{"compound": "K2MnV2O7", "space_group": "P-421m", "method": "LAK", "highest spin moment of any atom [μ_B]": 4.313}
{"compound": "MnNi2", "space_group": "I4/mmm", "system": "(110) surface, 5.6 Å film", "method": "DFT (PBE)", "highest spin moment of any atom [μ_B]": 3.760}
{"compound": "BaFe2TiO6", "space_group": "R3", "method": "DFT (PBE)", "highest spin moment of any atom [μ_B]": 3.700}
{"compound": "lunar caustic", "space_group": "R3c", "system": "V_N^{0}, periodic cell with 40 atoms", "method": "DFT (PBE)", "highest spin moment of any atom [μ_B]": 0.293}
{"compound": "silicon(IV) oxide", "space_group": "C2", "system": "N_O (site 5 of 5), doped with 4.17% nitrogen", "method": "r2SCAN meta-GGA", "remark": "doubtful", "highest spin moment of any atom [μ_B]": 0.584}
{"compound": "NaMnF4", "space_group": "P21/c", "system": "(001) surface plane, film thickness 11.2 Å", "method": "DFT (PBE)", "highest spin moment of any atom [μ_B]": 3.647}
{"compound": "monostrontium ruthenate", "space_group": "Pnma", "method": "HSE03", "remark": "doubtful: differences from other cells or methods may come from unequal k-meshes, smearings or other settings", "highest spin moment of any atom [μ_B]": 1.183, "experiment": "ordered moment = 1.4 μB (perovskite, for Ru, neutron diffraction)"}
{"compound": "VNiSi", "space_group": "F-43m", "system": "(110) surface plane, film thickness 9.6 Å", "method": "DFT (PBEsol)", "highest spin moment of any atom [μ_B]": 0.002}
{"compound": "hexagonal perovskite rubidium nickel trichloride", "method": "rSCAN", "highest spin moment of any atom [μ_B]": 1.566, "experiment": "ordered moment = 1.3 μB (for Ni, at a low temperature, by neutron scattering)"}
{"compound": "hexagonal gadolinium sesquioxide", "space_group": "P-3m1", "method": "HSE06+D3(BJ)", "highest spin moment of any atom [μ_B]": 6.843}
{"compound": "LiVF4", "space_group": "I41/a", "system": "(110) surface plane, film thickness 5.1 Å", "method": "DFT (PBEsol)", "remark": "doubtful: differences from other cells or methods may come from unequal k-meshes, smearings or other settings", "highest spin moment of any atom [μ_B]": 1.587}
{"compound": "HfGeTe4", "space_group": "Cmc21", "system": "neutral Ge interstitial, 36-atom cell", "method": "HSE06 hybrid DFT", "highest spin moment of any atom [μ_B]": 0.160}
{"compound": "NiClI", "space_group": "R3m", "system": "freestanding sheet, 2-layer slab", "method": "LDA (VWN)+U", "highest spin moment of any atom [μ_B]": 1.606}
{"compound": "Ga5AlN6", "space_group": "Cm", "system": "V_Ga^{0} (site 2 of 5), periodic cell with 36 atoms", "method": "DFT (PBEsol)", "highest spin moment of any atom [μ_B]": 0.418}
{"compound": "TiFeI6", "space_group": "R3", "system": "freestanding sheet, 1L", "method": "rVV10", "highest spin moment of any atom [μ_B]": 3.426}
{"compound": "YBi2O4Cl", "space_group": "P4/mmm", "system": "Cd substituting for Bi, 25% Cd", "method": "r2SCAN meta-GGA", "highest spin moment of any atom [μ_B]": 0.163}
{"compound": "Co3Zn2O8", "space_group": "P63mc", "method": "WC", "highest spin moment of any atom [μ_B]": 0.601}
{"compound": "MnCoF4", "space_group": "Cmmm", "system": "(100) surface, 10.1 Å film", "method": "DFT (PBEsol)", "remark": "not the ground state", "highest spin moment of any atom [μ_B]": 4.154}
{"compound": "V3CrO4Br4", "system": "freestanding sheet", "method": "PBE+rVV10L+U", "highest spin moment of any atom [μ_B]": 3.166}
{"compound": "Li2MnN2", "space_group": "P-3m1", "method": "DFT (PBEsol)", "highest spin moment of any atom [μ_B]": 2.493}
{"compound": "Li2GaAlTe4", "space_group": "I-4", "system": "neutral Al vacancy, 32-atom cell", "method": "DFT (PBE)", "highest spin moment of any atom [μ_B]": 0.186}
{"compound": "chromic fluoride", "space_group": "R-3c", "method": "PBEsol+U", "highest spin moment of any atom [μ_B]": 2.896, "experiment": "ordered moment = 3 μB (rhombohedral VF3 type, for Cr, neutron diffraction)"}
{"compound": "MoPO5", "space_group": "P4/n", "method": "DFT (PBE)", "highest spin moment of any atom [μ_B]": 0.393}
{"compound": "H4FeO2Cl2", "space_group": "C2/m", "system": "(110) surface, 11.5 Å film", "method": "DFT (PBE)", "highest spin moment of any atom [μ_B]": 3.569}
{"compound": "cubic trilithium antimonide", "system": "V_Sb^{0}, periodic cell with 32 atoms", "method": "HSEsol", "highest spin moment of any atom [μ_B]": 0.009}
{"compound": "Ge2Sn3SiN8", "space_group": "Pm", "system": "In_Sn (site 2 of 3), 1/6 substitution", "method": "revPBE", "highest spin moment of any atom [μ_B]": 0.241}
{"compound": "RbFeS2", "space_group": "C2/c", "system": "(001) surface plane, film thickness 4.8 Å", "method": "r2SCAN meta-GGA", "highest spin moment of any atom [μ_B]": 2.612}
{"compound": "MnZnSe2", "space_group": "R3m", "method": "DFT (PBEsol)", "remark": "not the ground state", "highest spin moment of any atom [μ_B]": 4.178}
{"compound": "AlVSe4", "space_group": "P2/m", "system": "sheet, 1 layer", "method": "DFT-LDA", "highest spin moment of any atom [μ_B]": 0.003}
{"compound": "CrBr3", "space_group": "R-3", "system": "sheet, 2 layers", "method": "LDA (VWN)", "highest spin moment of any atom [μ_B]": 2.811}
{"compound": "TiAl3O6", "space_group": "R3", "method": "DFT (PBEsol)", "highest spin moment of any atom [μ_B]": 0.664}
{"compound": "Co4Al3Fe", "space_group": "Im-3m", "method": "DFT-LDA", "highest spin moment of any atom [μ_B]": 2.541, "excess enthalpy over a mechanical mixture of Pm-3m CoFe and Pm-3m CoAl [meV/atom]": 11.54}